Calculated properties

orthorhombic CdSiN2(210) surface (#33); r2SCAN; γ_surf: 1.82 J/m2
monoclinic SnNb2O5 (#13); r2SCAN+rVV10 (remark: the magnetic order is undecided); largest local moment: 0.33 μB; magnetization: 0.00 T; absolute spin polarisation at the Fermi level: 0.00 %; ferromagnetic stabilization energy relative to the lowest competing magnetic order: 0.0 meV per magnetic atom
monoclinic Bi2ZnTiO6 (bismuth zinc titanate) (#8); r2SCAN+D4; K0: 79 GPa
tetragonal TaAu2 (#129); r2SCAN; ρ: 18.10 g/cc; energy relative to the most stable decomposition products: -2 meV/atom; energy of cohesion: 5.03 eV/atom; D(EF): 0.35 per eV per atom
monoclinic CsAgMoS4 (#3); r2SCAN+rVV10; mean atomic volume: 31.0 Å3/atom
monoclinic Ge2Sb2Te2Se3 (#12); vdW-DF3-opt2; mean atomic volume: 27.4 Å3/atom
orthorhombic Cu2Ge2Te3 (#44); r2SCAN+rVV10; mean atomic volume: 25.9 Å3/atom
monoclinic NbSe3 (niobium triselenide) (#11), NM calculation; r2SCAN+rVV10; mean atomic volume: 21.4 Å3/atom
triclinic CuV3Se6 (#2), double counting: fixed, bands: r2scan, kelvin: 600; r2SCAN+DMFT at 600 K with a fixed double counting; magnetic-ion character at the poorer band edge in DMFT, set to 0 if gapless or if a wide band determines the gap: 0.00 %
Mn3Ni24Ge4Sb (Pm-3m); r2SCAN; K0: 195 GPa
Re2Ru3Ir7 (Amm2); r2SCAN; formation energy per atom: -0.15 eV/atom
B2 VRu, NM calculation; r2SCAN; mean atomic volume: 13.3 Å3/atom; vs expt.: VRu (Pm-3m): volume = 13.50 Å³/atom (diffraction)